IrSb (P6_3/mmc) was studied in r2SCAN, where its formation energy per atom equals -0.23 eV atom⁻¹. In8P7N (P3m1) was studied in r2SCAN, where its formation energy per atom equals -0.29 eV atom⁻¹. Sr4Ca6Pd3Ir (P1) was studied in LDA (remark: doubtful: it includes the strain energy of another functional's geometry), where its formation energy per atom equals -0.40 eV atom⁻¹. Within PBEsol, LaIrAuAl5 (Imm2) is found to have a formation energy per atom of -0.67 eV atom⁻¹. Within r2SCAN-L, ZrWSi (Pnma) (remark: doubtful: it includes the strain energy of another functional's geometry) is found to have a formation energy per atom of -0.61 eV atom⁻¹. LaAu4Ag2 (I4/mmm) was studied in MS-PBEl (remark: doubtful: it includes the strain energy of another functional's geometry), where its formation energy per atom equals -0.46 eV atom⁻¹. Mn3CuFe6Al6 (C2) was studied in PBEsol (remark: doubtful), where its formation energy per atom equals -0.23 eV atom⁻¹. Within LDA, Mg2Pt (I4/mcm) (remark: doubtful: it includes the strain energy of another functional's geometry) is found to have a formation energy per atom of -0.71 eV atom⁻¹. Measurements on Mg2Pt (I4/mcm) find a formation enthalpy of -195.6 kJ/mol (powder, 298 K, solution calorimetry in tin). Within TM, TaNbO5 (P4/nmm) is found to have a formation energy per atom of -2.72 eV atom⁻¹. Within PET-OMAD-S (machine-learned potential), ordered HfTe1.5Se2.5 (Pm) is found to have a formation energy per atom of -0.72 eV atom⁻¹. Li3Ag4Au4 (Cm) was studied in r2SCAN, where its formation energy per atom equals -0.30 eV atom⁻¹. WInO4 (P2_1/c) was studied in BLYP (remark: doubtful: it includes the strain energy of another functional's geometry), where its formation energy per atom equals -1.89 eV atom⁻¹. K2PbSnAs2 (P3m1) was studied in rev-vdW-DF2 (remark: doubtful: it includes the strain energy of another functional's geometry), where its formation energy per atom equals -0.38 eV atom⁻¹. RhAsS (P2_13) was studied in revTPSS (remark: doubtful: it includes the strain energy of another functional's geometry), where its formation energy per atom equals -0.60 eV atom⁻¹. ordered Ta0.75Nb0.25S2 (Immm) was studied in PBEsol, where its formation energy per atom equals -0.96 eV atom⁻¹. Within WC, Ag2GeS2Se (Cmc2_1) (remark: doubtful: it includes the strain energy of another functional's geometry) is found to have a formation energy per atom of -0.20 eV atom⁻¹.